At the LC-ωPBE level, Ga3Al4P7 (I-4m2) shows a cell volume per atom of 20 Å³ per atom. According to PET-OMAD-S+D3(BJ) (machine-learned potential), BaHMgP (P63mc, #186) has a cell volume per atom of 22 Å³ per atom. According to r²SCAN+rVV10, LaMgPdSi2 (I-4m2, #119) has a cell volume per atom of 19 Å³ per atom. According to HSE06 hybrid DFT, ZrNb2Mn (Immm) has a cell volume per atom of 17 Å³ per atom. According to DFT (PBEsol), NPdV2 (R3m, #160) has a cell volume per atom of 11 Å³ per atom. At the r2SCAN meta-GGA level, Ga3O6Y (R3, #146) shows a cell volume per atom of 11 Å³ per atom. According to PET-OMAD-S (machine-learned potential), Cu2Ga2MgTi (P-3m1, #164) has a cell volume per atom of 15 Å³ per atom. According to HSE06 hybrid DFT, Cl2LiO4Sb3 (Amm2, #38) has a cell volume per atom of 17 Å³ per atom. According to r2SCAN meta-GGA, ordered NaAlSe0.5S1.5 (P1, #1) has a cell volume per atom of 23 Å³ per atom. At the DFT (PBEsol) level, Pb3SSeTe (P3m1, #156) shows a cell volume per atom of 37 Å³ per atom. According to r2SCAN meta-GGA, CuInNi (Imma, #74) has a cell volume per atom of 16 Å³ per atom. At the DFT-LDA level, ordered ZnGePSb0.5As0.5 (P1, #1) (biaxial ε∥ = +0.8%, (001) plane) shows a cell volume per atom of 22 Å³ per atom. At the r²SCAN+rVV10 level, MoV (Pm-3m, #221) shows a cell volume per atom of 14 Å³ per atom. According to r²SCAN+SOC, Hg4S2SeTe (Amm2) has a cell volume per atom of 29 Å³ per atom. According to r²SCAN+SOC, AlLaZn (Imm2, #44) has a cell volume per atom of 23 Å³ per atom. At the BLYP level, Ga2Se2Te (I41md, #109) (biaxial ε∥ = +3%, (100) plane) shows a cell volume per atom of 35 Å³ per atom. In the lab, unstrained Ga2Se2Te (I41md) shows a volume of 28.26 Å³/atom (diffraction). At the r2SCAN meta-GGA level, Cd4PbS3Se2 (C2/m, #12) shows a cell volume per atom of 23 Å³ per atom. At the PET-MAD-S 1.6+D3(BJ) (machine-learned potential) level, Cs2K2OAt2 (I4/mmm) shows a cell volume per atom of 43 Å³ per atom. At the DFT (PBEsol) level, ordered Mg0.5Zn0.5S0.75Te0.25 (P3m1, #156) (at a pressure of 2 GPa) shows a cell volume per atom of 22 Å³ per atom. According to DFT (PBEsol), Ag2Al3LiO6 (C2/m, #12) has a cell volume per atom of 11 Å³ per atom. According to r2SCAN meta-GGA, BiK2O6Ta (Fm-3m, #225) has a cell volume per atom of 14 Å³ per atom. At the OFR2 level, BBaO3 (P1, #1) (at a pressure of 4.5 GPa) shows a cell volume per atom of 14 Å³ per atom. At the DFT (PBEsol) level, BaCdSn (Imm2, #44) shows a cell volume per atom of 31 Å³ per atom. At the r²SCAN-L level, ordered Sn0.5Ge0.4Si0.1 (R3m, #160) shows a cell volume per atom of 29 Å³ per atom. According to DFT (PBEsol), As3Mg4Na (R-3m, #166) has a cell volume per atom of 23 Å³ per atom. At the MACE-MPA-0 (machine-learned potential) level, In6ScY (P4/mmm, #123) shows a cell volume per atom of 24 Å³ per atom. At the vdW-DF3-opt2 level, Nb2O5 (C2/m, #12) shows a cell volume per atom of 17 Å³ per atom. Experimentally, it has a volume of 14.64 Å³/atom (diffraction). According to PET-OMat-S (machine-learned potential), ordered Ga0.8Al0.2As0.4P0.6 (Imm2, #44) has a cell volume per atom of 22 Å³ per atom. At the r²SCAN+rVV10 level, Sc5Co4Cu (P4/mmm) (remark: doubtful: the cells may be in different spin or electronic states, so their differences needn't come from the stated change) shows a cell volume per atom of 15 Å³ per atom. According to r²SCAN+D3(BJ), alpha-Bi2O5Se (Aem2, #39) (-0.8% [001] uniaxial strain) has a cell volume per atom of 16 Å³ per atom. Measurements on unstrained Bi2O5Se (Aem2) find a volume of 15.91 Å³/atom (293 K, diffraction). According to r2SCAN meta-GGA, BaNbB4 (Cmmm) has a cell volume per atom of 12 Å³ per atom. At the r²SCAN+rVV10 level, ordered ZnS0.2Se0.6Te0.2 (R3m, #160) shows a cell volume per atom of 23 Å³ per atom.